r2SCAN predicts that Hf4ZrNbN6 (P3m1) (+3% biaxial strain in the (0001) plane) has a density of states within about 0.4 eV of the Fermi level of 0.312 states/eV per atom, an energy relative to the unstrained cell of 27.93 meV/atom and a mean in-plane stress, positive in tension of 12.90 GPa.

PBEsol gives NaAuH2O2 (Pm) (at 4 GPa) a volume of 10 Å³/atom.

GW (G0W0@PBEsol) predicts that rhombohedral ordered Mg0.5Zn0.5O (R-3m, No. 166) has a calculated smallest direct gap of 4.609 eV. In the lab, Mg0.5Zn0.5O (alloy, P63mc) shows a band gap of 4.5 eV (film).

PBE gives In2ClBr (P4/mmm) a hole mass (harmonic mean over directions) of 0.272 m_e.

r2SCAN+rVV10 gives tetragonal calcium cadmium oxide (CaCdO2) (P4/mmm, No. 123) (constrained to the CaCuO2 lattice) (remark: doubtful: the k-mesh, or the interpolation on it, may be too coarse) a density of states within about 0.2 eV of the Fermi level of 0.129 states/eV per atom.

PBE+D3(BJ) gives 15R-ZnS (R3m) a volume of 19 Å³/atom. In experiments on ZnS (R3m), the volume is 19.85 Å³/atom (15-layer polytype, diffraction).

GW (G0W0@PBE) predicts that trigonal Ga3InSeS3 (P3m1, No. 156) (under uniaxial strain of -3% in the [0001] direction) has a calculated smallest direct gap of 1.778 eV.

PBE gives ZrPdSi2 (Pmc21) (remark: doubtful: it includes the strain energy of another functional's geometry) a formation energy of -0.5 eV/atom.

HSE06 gives orthorhombic barium zirconium titanium oxide (Ba3ZrTi2O9) (Pmm2, No. 25) (under uniaxial strain of -1% in the [001] direction) a calculated band gap of 3.6 eV.

rigid-ion Morse (force field) gives cubic TiBaO3 (ε_biax = -1% in the (001) plane) a lowest optical phonon at the zone centre (negative if imaginary) of 193.6 cm⁻¹.

PBE+D3(BJ) gives CaSnO3 (R-3) a mean electron effective mass of 0.38 m_e.

LDA gives filled skutterudite Os4LaSb12 (under an applied pressure of 2 GPa) (remark: doubtful) a density of states within about 0.4 eV of the Fermi level of 0.317 states/eV per atom.

PBEsol predicts that Fe6Nb7 μ phase has a volume of 14 Å³/atom.

PBE gives monoclinic lanthanum scandium tantalum oxide (LaScTa2O8) (P2, No. 3) a density of 7.097 g/cm³, a mean distance to the nearest neighbour of 1.992 Å, a lattice constant a of 5.122 Å, a lattice constant b of 5.800 Å, a lattice constant c of 5.320 Å and a β of the conventional cell of 94.03 °.

r2SCAN predicts that monoclinic zinc gallium aluminum oxide (Zn6GaAl3O12) (Cm, No. 8) (ε_biax = -1% in the (001) plane) has a volume of 11 Å³/atom.

PBEsol gives C5Si (P3m1) (-1.5% biaxial strain in the (0001) plane) a hole mass (harmonic mean over directions) of 0.534 m_e, an energy relative to the unstrained cell of 8.560 meV/atom and a mean in-plane stress, positive in tension of -12.85 GPa.